Simulation summary

Compound & Symmetry & Case & Method & Remark & Result & measured \\
\hline
Mg3MnNi2 & Fd-3m & - & DFT (PBEsol) & - & a 11.33 angstrom & a = 11.484 Å (X-ray powder diffraction) \\
SSeZr & P3m1 & 2D form, layer number N = 1 & PBE+D3(BJ) & - & ionization potential 5.80 eV & - \\
Ti2Ni2GeSi & P21/m & (010) surface, 7.3 Å film & MACE-MPA-0 (machine-learned potential) & - & surface energy 2.24 J m⁻² & - \\
Pd6Si2Ge & P-6 & - & DFT (PBEsol) & - & volume 14.2 Å^3/atom & - \\
TiW & P2$_1$/m & (100)-oriented surface, 8.2 Å thin film & DFT (PBE) & - & surface energy 2.46 J m⁻² & - \\
In$_6$SSe$_3$Te$_2$ & Cm & - & PBE+D3(BJ) & - & mean interatomic distance between sulfur and its 3 nearest neighbouring atoms 2.538 angstrom; mean interatomic distance between tellurium and its 3 nearest neighbouring atoms 2.831 angstrom & - \\
Bi$_4$ClO$_4$P & C2/m & - & DFT (PBEsol) & - & volume 18.2 Å^3/atom & - \\
AgAl & R$\bar{3}$m & (11$\bar{2}$0)-oriented surface, 7.4 Å thin film & PW91 & - & D(E) averaged from about 0.2 eV below to about 0.2 eV above E$_F$ 0.342 states/eV per atom & - \\
CoMn & P$\bar{6}$m2 & (11$\bar{2}$0)-oriented surface, 6.1 Å thin film & DFT (PBEsol) & doubtful & D(E) averaged from about 0.2 eV below to about 0.2 eV above E$_F$ 1.987 states/eV per atom & - \\
α-NaAlO2 & R-3m & (11-20) surface, 7.2 Å film & PBEsol+D3(BJ) & - & ionization potential 4.79 eV & - \\
Sb4S3SeTe2 & Pm & - & PBE+D3(BJ) & - & volume 26.7 Å^3/atom & - \\
sphalerite-type CdSe & - & (110)-oriented surface, 12.9 Å thin film & PBE0@PBE & - & E$_{vac}$ − E$_{CBM}$ 3.97 eV & CdSe (wurtzite, P63mc): electron affinity 4.95 eV (300 K) \\
rocksalt BiSc & Fm$\bar{3}$m & (001)-oriented surface, 8.9 Å thin film & MS2 & - & work function φ 4.03 eV & - \\
InTe & P6$_3$/mmc & 2D form, 2L & PBE+D3(BJ) & - & average electron effective mass 0.32 m_e & - \\
β-TaNO & P21/c & - & vdW-DF-C09 & doubtful: it includes the strain energy of another functional's geometry & ΔE$_f$ -2.33 eV/atom & - \\
delta-WN & P-6m2 & (11-20) surface, 8.5 Å film & rev-vdW-DF2 & - & D(E) averaged from about 0.2 eV below to about 0.2 eV above E$_F$ 0.533 states/eV per atom & - \\
KCd13 & Fm-3c & - & PET-OMat-S (machine-learned potential) & - & ΔE$_f$ -0.05 eV/atom & - \\
Br$_2$ClIK$_4$ & I4/mmm & - & PET-OMat-S (machine-learned potential) & - & Voigt–Reuss–Hill shear modulus 6.62 GPa; E$_{Hill}$ 17.32 GPa; largest normal-mode wavenumber at the simulation cell's Brillouin-zone center 123.7 1/cm; Poisson's ratio from the Hill-averaged bulk and shear moduli 0.308; polycrystalline longitudinal elastic wave velocity v$_l$ 2.863 km/s; aggregate shear-wave velocity V$_S$ 1.509 km/s & - \\
Si2TeS3 & C2 & - & DFT (PBE) & - & mean interatomic distance between sulfur and its 2 nearest neighbouring atoms 2.169 angstrom; mean interatomic distance between tellurium and its 2 nearest neighbouring atoms 2.519 angstrom & - \\
As$_2$GaIn$_3$P$_2$ & Fmm2 & - & DFT (PBEsol) & - & mixing energy relative to In$_2$PAs and Ga$_2$PAs in the P$\bar{4}$m2 structure 6.706 meV atom⁻¹ & - \\
Ge$_2$Si$_2$TaTi & C2 & (100)-oriented surface, 8.5 Å thin film & vdW-DF & - & work function φ 4.15 eV & - \\
TiTaC2 & P4/mmm & neutral Ta vacancy, 32-atom cell, from the pure elements & RPBE & doubtful: it includes the strain energy of another functional's geometry & E$_{form}$ 6.28 eV & - \\
Janus SSeSn & - & 2D form, layer number N = 1 & PBE+D3 & - & hole conductivity effective mass (directional harmonic mean) 0.348 m_e & - \\
W & Im$\bar{3}$m & (111)-oriented surface, 6.4 Å thin film & optB86b-vdW & - & D(E) averaged from about 0.2 eV below to about 0.2 eV above E$_F$ 0.943 states/eV per atom & - \\